Computed values

Cr2ZrS4 in C2/m, spins ferromagnetic / LDA / calculated band-gap energy: 0.00 eV
Ge2SnS3 in P-3m1 / r²SCAN / E_f: -0.22 eV per atom
alpha-TiPt, +4.5% uniaxial strain along [010] / r²SCAN / mean atomic volume: 15.8 Å^3/atom; vs experiment: unstrained TiPt (Pm-3m): volume 16.26 Å³/atom (diffraction)
Rb2InBiI6 in Fm-3m / M06-2X / calculated minimum direct band gap: 2.732 eV / median energy of optical excitations: 5.460 eV
Ni2Cu3In5 in P3m1 / PBEsol+DMFT / largest local d moment surviving at long times in the paramagnet: 0.090 μB / largest instantaneous d-electron local moment: 0.958 μB / quasiparticle mass renormalization: 1.167
Ba2PbZr3O9 in C2, +2.4% biaxial strain in the (100) plane / r²SCAN / mean atomic volume: 15.3 Å^3/atom
HfNb6C2N5 in Imm2, at 8 GPa / r²SCAN / calculated band-gap energy: 0.00 eV
TiTa4Re5 in P4/mmm, on the lattice of TiTa4Mn5 / r²SCAN / average DOS within approximately ±0.2 eV of the Fermi level: 0.434 states/eV per atom / GH: 208.0 GPa / Young's modulus E in the Hill approximation: 545.6 GPa / C11: 780.4 GPa / C12: 330.8 GPa / C13: 332.8 GPa
C10H10O4Te2 in P-1 / GW (G0W0@r2SCAN) / calculated band-gap energy: 4.65 eV
BiN2F5 in Immm / G0W0+BSE / ground-state direct-exciton binding energy: 3.678 eV / energy of the first bright exciton: 3.728 eV / BSE refractive index at 589 nm: 1.459
Zr2PtCo3Si4 in P-4m2 / PBEsol (remark: without LO-TO splitting) / maximum zone-center phonon frequency (no LO-TO splitting): 493 cm⁻¹
RuCo3Ni in Imm2 / MACE-MPA-0 (machine-learned potential) / Debye temperature (elastic): 507.3 K
Ti2CrN in P63/mmc / HSE06 / average DOS within approximately ±0.2 eV of the Fermi level: 0.438 states/eV per atom / degree of spin polarisation around EF: 16.92 % / maximum site-projected spin moment: 3.454 μB
Ti3Al (trititanium aluminide) in P6_3/mmc, +1% biaxial strain in the (11-20) plane / EAM (force field) / strain energy Es: 2.350 meV/atom / mean in-plane normal stress in the tension-positive convention: 2.167 GPa
MnHg3Se4 in P-43m, spins ferromagnetic / PBEsol / lattice parameter a: 6.043 Å / calculated density: 7.318 g/cm3 / mean nearest-neighbour distance: 2.555 Å
PbCd2SeTe2 in P3m1, at 2 GPa / LDA (remark: doubtful: the result may owe much to the strain of another method's geometry) / calculated minimum direct band gap: 0.278 eV
In4AlP3SbAs in Cc, P1 order with 100% unlike pairs / PET-MAD-S 1.6 (machine-learned potential) / aggregate compressional wave velocity VP: 4.531 km s⁻¹ / S-wave velocity of the polycrystalline material: 2.460 km s⁻¹ / Debye temperature (elastic): 273.2 K
La2RhAl4Ge2 in I4/mmm / MACE-MPA-0 (machine-learned potential) / C44: 45.60 GPa / ν_VRH: 0.255 / aggregate compressional wave velocity VP: 5.307 km s⁻¹ / S-wave velocity of the polycrystalline material: 3.046 km s⁻¹ / Debye temperature (elastic): 364.0 K
Sr2TaNbN2O4 in P4cc, at 7.5 GPa / SevenNet-0 (machine-learned potential) / mean atomic volume: 12.9 Å^3/atom
AgNi2AlTe4 in I-42m / MS-PBEl / average DOS within approximately ±0.2 eV of the Fermi level: 0.658 states/eV per atom
Ti6CdSn in Pmm2 / r²SCAN / average DOS within approximately ±0.2 eV of the Fermi level: 0.844 states/eV per atom
PdPt5 in C2/m / PBEsol / calculated density: 20.11 g/cm3 / mean nearest-neighbour distance: 2.750 Å / lattice parameter a: 12.03 Å / lattice parameter b: 2.758 Å / c: 5.531 Å / conventional unit-cell parameter β: 103.2 deg
Li5SbO4 in C2/m / PBEsol / average DOS within approximately ±0.2 eV of the Fermi level: 0.340 states/eV per atom
1T-titanium diselenide, at 0.5 GPa / r2SCAN+D3(BJ)+SOC / calculated band-gap energy: 0.00 eV; vs experiment: TiSe2 (P-3m1) at ambient pressure: band gap 0.07 eV
TiP in Fm-3m / PBEsol / calculated band-gap energy: 0.00 eV
Ni8FeCo in Cmmm / MACE-MPA-0 (machine-learned potential) / GH: 93.95 GPa / Young's modulus E in the Hill approximation: 244.5 GPa / ν_VRH: 0.301 / aggregate compressional wave velocity VP: 6.129 km s⁻¹ / S-wave velocity of the polycrystalline material: 3.268 km s⁻¹ / Debye temperature (elastic): 488.3 K
ordered Hf0.5Ti0.5O2 in P-4m2 / r²SCAN / mean atomic volume: 10.4 Å^3/atom
Pt5AgP in P4/mmm / MS1 / average DOS within approximately ±0.2 eV of the Fermi level: 0.756 states/eV per atom
YMn2O6 in P-31m / LDA (remark: doubtful: it includes the strain energy of another functional's geometry) / E_f: -2.46 eV per atom
Li2HgSiS3Se in P1 / HSE06 / ΔE relative to the Cm ordered structure (67% unlike pairs): 2.231 meV/atom
CoInPd4 in Pm / LDA / average DOS within approximately ±0.2 eV of the Fermi level: 1.030 states/eV per atom / degree of spin polarisation around EF: -55.46 % / maximum site-projected spin moment: 1.838 μB
CaAg2Se4 in I4_1/a, at 1 GPa / PBEsol / average DOS within approximately ±0.4 eV of the Fermi level: 0.311 states/eV per atom